LaMoBO6 (P21): calculated and measured properties

Volume
- calculated, r2SCAN: 12.86 Å³/atom
- lab: 12.79 Å³/atom (293 K, diffraction)